Calculated properties

With DFT-r2SCAN, we obtain for orthorhombic CuK₂As [#63] a volume of 28 Å³ per atom.
Calculations on monoclinic Ta₃SBr₇ [#8] with r²SCAN+D3 yield a volume of 25 Å³ per atom.
Experimentally, AlLiSiO4 (Pna21) has a volume of 11.54 Å³/atom (diffraction). With DFT-HSE06, we obtain for orthorhombic AlLiSiO₄ [#33] a volume of 12 Å³ per atom.
With r²SCANh, we obtain for RaTiO3 [Cmcm] a volume of 19 Å³ per atom.
With DFT-PBE, we obtain for tetragonal LaKSe₄ [#125] a volume of 30 Å³ per atom.
With DFT-HSE06, we obtain for tetragonal dimagnesium titanate (Mg₂TiO₄) [#91] a volume of 11 Å³ per atom.
Calculations on Hf3Ir2PdAl3 [P-62m] with DFT-PBE yield a volume of 17 Å³ per atom.
With r²SCAN+rVV10, we obtain for rhombohedral BeNaN [#166] a volume of 12 Å³ per atom.